DFT results

Task: estimate the r2SCAN result for Ba3Au4Ge4 in Immm, No. 71.
Answer: shear modulus 26 GPa and Young's modulus 68 GPa

Q: What does PBEsol give for Sc4ZrN4 in I4/m, No. 87?
A: The shear modulus is 127 GPa and the Young's modulus is 308 GPa.

Q: What does r2SCAN give for L12 YPt3?
A: The shear modulus is 76 GPa and the Young's modulus is 201 GPa.

Task: estimate the r2SCAN+rVV10 result for ordered Sn0.5Ge0.5O2 in P2/c, No. 13.
Answer: shear modulus 113 GPa and Young's modulus 293 GPa

Task: estimate the r2SCAN+rVV10 result for PdGe2 in Pnnm.
Answer: shear modulus 49 GPa and Young's modulus 129 GPa

Task: estimate the r2SCAN result for ZrMnSi2 in Immm, No. 71.
Answer: shear modulus 111 GPa and Young's modulus 262 GPa

Q: What does r2SCAN give for half-Heusler TiCoSb in F-43m?
A: The shear modulus is 85 GPa and the Young's modulus is 215 GPa.
As measured, it has a Young's modulus of 196 GPa (sound velocities).

Q: What does r2SCAN+rVV10 give for Cu3Ta7O19 in P63/m?
A: The shear modulus is 48 GPa and the Young's modulus is 133 GPa.

Task: estimate the r2SCAN+D4 result for As2Te2Se in R-3m, No. 166.
Answer: shear modulus 22 GPa and Young's modulus 53 GPa

Task: estimate the r2SCAN result for K2NiF4-type Sr2CrO4.
Answer: shear modulus 84 GPa and Young's modulus 212 GPa

Task: estimate the r2SCAN+rVV10 result for Mg3Ga2Se6 in R3, No. 146.
Answer: shear modulus 17 GPa and Young's modulus 44 GPa

Task: estimate the r2SCAN result for ordered HfGe1.5Si0.5 in Pmma, No. 51.
Answer: shear modulus 81 GPa and Young's modulus 200 GPa

Task: estimate the r2SCAN+rVV10 result for LaIn3 in Pm-3m, No. 221.
Answer: shear modulus 32 GPa and Young's modulus 82 GPa

Q: What does r2SCAN give for Pt4Ag7 in Cm, No. 8?
A: The shear modulus is 45 GPa and the Young's modulus is 122 GPa.

Task: estimate the r2SCAN+U result for CsNiAsO4 in R-3, No. 148.
Answer: shear modulus 25 GPa and Young's modulus 64 GPa

Q: What does r2SCAN give for YFeSbO6 in C2?
A: The shear modulus is 69 GPa and the Young's modulus is 180 GPa.